Crystal  Symmetry  Case  Functional  Remark  Result  experiment
Mg₃P₂  P4₂/nmc  -  r²SCAN+rVV10  -  mass density 2.07 g/cc; E_compound − E_competing phases 25 meV per atom; E_coh 3.29 eV/atom  Mg3P2 (Ia-3): density 2.055 g/cm³
Mg₃ZnO₄  Pm3̄m  -  fully quasi-harmonic phonons in HSE06 (with r²SCAN's k-mesh correction)  -  average linear thermal expansion coefficient at 300 K (HSE06, full QHA) 12.3 ppm/°C  -
Zn₂HfO₄  P4₁22  -  B3LYP  -  static dielectric constant 16.3  -
chalcopyrite AgGaSe₂  -  -  ensemble Monte Carlo (on r²SCAN's valleys corrected by HSE06)  -  average electron velocity over the first 50 nm at 100 kV/cm 4.13 10⁷ cm/s; electron drift velocity at 100 kV/cm 0.58 10⁷ cm/s  -
La₄O₄S₃  Amm2  -  r²SCAN, from the elastic constants  -  compressional wave speed in the polycrystal 5.03 km/s; shear-wave speed in the polycrystal 2.65 km/s; θ_D from the elastic constants C_ij 321 K  -
Ca₂Ta₂O₇  C2/m  -  r²SCAN, of the electrons alone, at long wavelengths  -  optical anisotropy Δn 0.087; refractive index n 1.790  -
AgIn₃As₂Se₂  P4̄m2  -  r²SCAN+rVV10  -  vdW-corrected r2SCAN ω_min over optical modes at Γ and cell-doubling modes 17 cm⁻¹  -
Ni₂Te₃O₈  C2/c  (110) facet  r²SCAN+U  -  E_vac − E_VBM 6.34 eV  -
Ba₂Sr₂CaTi₅O₁₅  Amm2  -  r²SCAN with independent particles and HSE06's gap, at long wavelengths  -  independent-particle birefringence Δn in the long-wavelength limit 0.046; static refractive index in the independent-particle approximation 2.19  -
V₄W₃Al  Im3̄m  -  DFT (r2SCAN)  -  bulk modulus K 236 GPa  -
chalcopyrite ZnGeSb₂  I4̄2d  -  DFT (r2SCAN)  -  magnetization M 0.00 Bohr magnetons per atom  -
FeO  C2/c  -  HSE06, on the structure from r²SCAN+U  -  optical permittivity ε_opt 4.90  FeO (Fm-3m): electronic permittivity 11.13 (298 K, IR reflectivity)
YTiSi  P4/nmm  -  r²SCAN, from the optical spectrum  -  intraband plasma energy ħω_p 2.79 eV  -
1T-HfS₂  -  -  HSE06+D3  without LO-TO splitting  highest phonon wavenumber at q = 0 (without LO–TO splitting) 347 cm⁻¹  highest zone-centre phonon 338 cm⁻¹ (Raman at room temperature)
ZrTa₅C₅  C2/m  -  DFT (r2SCAN)  -  formation energy from the elements -0.73 eV/atom  -
NaCuTe  P4/nmm  -  DFT (r2SCAN)  -  cell volume per atom 22.5 Å³ per atom  volume 22.73 Å³/atom (diffraction)